r2SCAN predicts that orthorhombic GaPrBa2S5 (Ima2) has a shear modulus of 31 GPa and a Young's modulus of 78 GPa.
r²SCAN+rVV10 predicts that the (100) surface of Mg4ZnSe5 (Cmc21) has a surface energy of 0.53 J/m².
HSE06 predicts that langasite-type SnGa5La3O14 has a volume of 13.3 Å³ per atom. Experimentally, it has a volume of 13.19 Å³/atom (diffraction).
r2SCAN predicts that rhombohedral WTiC2 (R-3m) has a volume of 10.2 Å³ per atom.